First-principles data

At the PBEsol level, Hf₂MnSe₄ (hafnium manganese selenide) in #12 (with the lattice vectors of Hf₂MnS₄) shows a computed bandgap energy of 0.00 eV.
At the PBEsol+DMFT level, Fe₅Si (iron silicide) in #65 shows a computed bandgap energy of 0.00 eV.
According to HSE06, Al1 Ga3 P1 Sb3 in #160 (biaxial ε_∥ = -0.5%, (0001) plane) has a computed bandgap energy of 0.00 eV.
At the HSE06+D3 level, Al1 Ga7 Se7 Te1 in #156 (-1% [11̄00] uniaxial strain) shows a computed bandgap energy of 1.41 eV.
According to HSE06, intermetallic Co₉InSn₂ in #164 (with the lattice vectors of Co₉AuSn₂) has a computed bandgap energy of 0.00 eV.
According to LDA, Br1 F1 Pb1 in #63 (starting from the Cmcm structure) has a computed bandgap energy of 2.76 eV.
According to OFR2, LaPtPb₂Si (lanthanum platinum lead silicide) in #107 (+2.4% strain along [110], no Poisson relaxation) has a computed bandgap energy of 0.00 eV.
At the HSE06 level, Mg₂BeCd₃Se₆ (magnesium beryllium cadmium selenide) in #156 shows a computed bandgap energy of 2.01 eV.
According to HSE06@PBE, Ge1 Pb2 S1 Sn2 Te4 in #44 (biaxial ε_∥ = -0.5%, (001) plane) has a computed bandgap energy of 0.79 eV.
At the HSE12 level, palladium monosilicide (PdSi) in #221 (P = 3 GPa) shows a computed bandgap energy of 0.00 eV. In the lab, PdSi (B31, Pnma) at ambient pressure shows a band gap of 0 eV (a metal, no gap).
According to N12, S2 Se6 Sn3 W1 in #156 has a computed bandgap energy of 0.00 eV.
At the LDA (VWN) level, TaNb4Ru5 in P2/m shows a computed bandgap energy of 0.00 eV.
According to HSE03, indium monotelluride (InTe) in #225 (+2% strain along [110], no Poisson relaxation) has a computed bandgap energy of 0.00 eV. Measurements on unstrained InTe (I4/mcm) find a band gap of 0.22 eV (polycrystal, optical absorption).
According to HSE06, chromium disulfide (CrS₂) in #205 has a computed bandgap energy of 0.00 eV.
At the PBEsol level, intermetallic Pd₈Ag in #139 (biaxial ε_∥ = +2.4%, (001) plane) shows a computed bandgap energy of 0.00 eV.
At the HSE06 level, Ba3In2As2P2 in Cm (+1.5% biaxial strain in the (001) plane) shows a computed bandgap energy of 0.83 eV.
At the HSE06 level, MnAg3 in I4/mmm (on the lattice of MnPd3) shows a computed bandgap energy of 0.00 eV.
According to HSE06, In₄SnSe₈ (indium tin selenide) in #160 has a computed bandgap energy of 0.41 eV.
At the HSE06 level, intermetallic NbCo₂Cu in #139 (with the lattice vectors of MoCo₂Cu) shows a computed bandgap energy of 0.00 eV.
At the HSE06 level, C5 Si2 Ti2 V1 in #156 shows a computed bandgap energy of 0.00 eV.
At the HSE06 level, Bi2 O1 Sr5 Te1 in #123 (P = 1.5 GPa) shows a computed bandgap energy of 1.35 eV.
According to HSEsol, Ge3 Si1 in #156 (biaxial ε_∥ = -1.5%, (0001) plane) has a computed bandgap energy of 0.65 eV.
At the PBEsol+DMFT level, Au2Cu2O3 in I41/amd (on the lattice of Ag2Cu2O3) shows a computed bandgap energy of 1.78 eV.
At the PBEsol level, Y₂ScInP₄ (yttrium scandium indium phosphide) in #119 shows a computed bandgap energy of 0.00 eV.